{"compound": "Si2GeSn", "space_group": "Pmm2", "method": "DFT (PBEsol)", "remark": "without LO-TO splitting", "highest zone-center phonon frequency [cm-1]": 447}
{"compound": "AmOCl", "system": "sheet", "method": "DFT (r2SCAN)", "remark": "doubtful; without LO-TO splitting", "highest zone-center phonon frequency [cm-1]": 465}
{"compound": "rhombohedral AsGa2In5P6", "space_group": "R3m, No. 160", "method": "SevenNet-l3i5 (machine-learned potential)", "remark": "without LO-TO splitting", "highest zone-center phonon frequency [cm-1]": 341}
{"compound": "Gd6As2P3Te", "space_group": "C2/m", "method": "DFT (r2SCAN)", "remark": "without LO-TO splitting", "highest zone-center phonon frequency [cm-1]": 292}
{"compound": "monoclinic AsB4In2PSb4", "space_group": "Cm, No. 8", "method": "PET-OMAD-S (machine-learned potential)", "remark": "without LO-TO splitting", "highest zone-center phonon frequency [cm-1]": 678}
{"compound": "zinc-blende CdSe", "space_group": "F-43m", "method": "MACE-MPA-0+D3(BJ) (machine-learned potential)", "remark": "without LO-TO splitting", "highest zone-center phonon frequency [cm-1]": 158, "experimental value": "zone-centre TO phonon 169 cm⁻¹ (zincblende, 300 K)"}
{"compound": "triclinic C5H5N3O", "space_group": "P-1, No. 2", "system": "at 4 gigapascals", "method": "r2SCAN+D3(BJ)", "remark": "without LO-TO splitting", "highest zone-center phonon frequency [cm-1]": 3572}
{"compound": "Zr2Cu2GeSiSb2", "space_group": "P-4m2", "method": "DFT (PBEsol)", "remark": "without LO-TO splitting", "highest zone-center phonon frequency [cm-1]": 295}
{"compound": "tetragonal Au2NiSn", "space_group": "P4/mmm, No. 123", "method": "hybrid DFT (HSE06)", "remark": "without LO-TO splitting", "highest zone-center phonon frequency [cm-1]": 175}
{"compound": "monoclinic AsPbSc4Te2", "space_group": "P2/m, No. 10", "method": "hybrid DFT (HSE06)", "remark": "without LO-TO splitting", "highest zone-center phonon frequency [cm-1]": 246}
{"compound": "trigonal Cu2Mg3P4Pb2", "space_group": "P-3m1, No. 164", "method": "PET-OMat-S (machine-learned potential)", "remark": "without LO-TO splitting", "highest zone-center phonon frequency [cm-1]": 331}
{"compound": "hexagonal CuIn2Pd", "space_group": "P-6m2, No. 187", "method": "DFT (PBEsol)", "remark": "without LO-TO splitting", "highest zone-center phonon frequency [cm-1]": 193}
{"compound": "Cs4Na2SbP", "space_group": "P-6m2", "method": "DFT (PBEsol)", "remark": "without LO-TO splitting", "highest zone-center phonon frequency [cm-1]": 158}
{"compound": "trigonal LiNaNb2S4", "space_group": "P-3m1, No. 164", "method": "PET-OMat-S (machine-learned potential)", "remark": "without LO-TO splitting", "highest zone-center phonon frequency [cm-1]": 389}
{"compound": "K3NbO8", "space_group": "I-42m", "method": "DFT (PBEsol)", "remark": "without LO-TO splitting", "highest zone-center phonon frequency [cm-1]": 911, "experimental value": "highest zone-centre phonon 840 cm⁻¹ (powder, room-temperature Raman)"}
{"compound": "Ba2TiNbO6", "space_group": "P4/mmm", "method": "SevenNet-l3i5 (machine-learned potential)", "remark": "without LO-TO splitting", "highest zone-center phonon frequency [cm-1]": 565}
{"compound": "orthorhombic GeHfO4", "space_group": "Cmmm, No. 65", "method": "MACE-MPA-0 (machine-learned potential)", "remark": "without LO-TO splitting", "highest zone-center phonon frequency [cm-1]": 763}
{"compound": "monoclinic AuCoIr2Y2", "space_group": "C2/m, No. 12", "method": "MACE-MPA-0 (machine-learned potential)", "remark": "without LO-TO splitting", "highest zone-center phonon frequency [cm-1]": 208}
{"compound": "trigonal AlAs6BGa4", "space_group": "P3m1, No. 156", "method": "GFN1-xTB (tight binding)", "remark": "without LO-TO splitting", "highest zone-center phonon frequency [cm-1]": 588}
{"compound": "cubic CuY", "space_group": "Pm-3m, No. 221", "method": "DFT (PBEsol)", "remark": "without LO-TO splitting", "highest zone-center phonon frequency [cm-1]": 147}
{"compound": "rhombohedral SSe2Y2", "space_group": "R3m, No. 160", "method": "vdW-DF2", "remark": "without LO-TO splitting", "highest zone-center phonon frequency [cm-1]": 250}
{"compound": "PtIr2Si2", "space_group": "P-3m1", "method": "PET-OMat-S (machine-learned potential)", "remark": "without LO-TO splitting", "highest zone-center phonon frequency [cm-1]": 358}
{"compound": "monoclinic C14H8N2", "space_group": "P21, No. 4", "system": "at 3 gigapascals", "method": "rVV10", "remark": "doubtful: this method may have relaxed the cell to another structure than the given one; without LO-TO splitting", "highest zone-center phonon frequency [cm-1]": 3183}
{"compound": "tetragonal H4MgNa2", "space_group": "I4/mmm, No. 139", "method": "MACE-MPA-0 (machine-learned potential)", "remark": "without LO-TO splitting", "highest zone-center phonon frequency [cm-1]": 1539}
{"compound": "orthorhombic In3O2Pb7", "space_group": "Cmmm, No. 65", "method": "MACE-MPA-0 (machine-learned potential)", "remark": "without LO-TO splitting", "highest zone-center phonon frequency [cm-1]": 313}
{"compound": "tetragonal F5Pb2Rb", "space_group": "I4/mmm, No. 139", "method": "r2SCAN+rVV10", "remark": "without LO-TO splitting", "highest zone-center phonon frequency [cm-1]": 363}
{"compound": "rhombohedral Mg3Pb2S4Se", "space_group": "R3m, No. 160", "method": "PET-MAD-S 1.6 (machine-learned potential)", "remark": "without LO-TO splitting", "highest zone-center phonon frequency [cm-1]": 362}
{"compound": "orthorhombic MgOSc3", "space_group": "Cmmm, No. 65", "method": "MACE-MPA-0 (machine-learned potential)", "remark": "without LO-TO splitting", "highest zone-center phonon frequency [cm-1]": 362}
{"compound": "CO2-III", "space_group": "Cmce, No. 64", "method": "rVV10", "remark": "without LO-TO splitting", "highest zone-center phonon frequency [cm-1]": 2294, "experimental value": "CO2 (alpha-CO2 (cubic), Pa-3): highest zone-centre phonon 2344 cm⁻¹ (film, 65 K, infrared transmission spectroscopy)"}
{"compound": "CsSrBi", "space_group": "P4/nmm", "method": "DFT (PBEsol)", "remark": "without LO-TO splitting", "highest zone-center phonon frequency [cm-1]": 126}
{"compound": "monoclinic Ba2Cd2Cu2O5", "space_group": "C2/m, No. 12", "method": "SevenNet-0 (machine-learned potential)", "remark": "without LO-TO splitting", "highest zone-center phonon frequency [cm-1]": 459}
{"compound": "cubic In2Pb", "space_group": "Fm-3m, No. 225", "method": "DFT-LDA", "remark": "without LO-TO splitting", "highest zone-center phonon frequency [cm-1]": 93}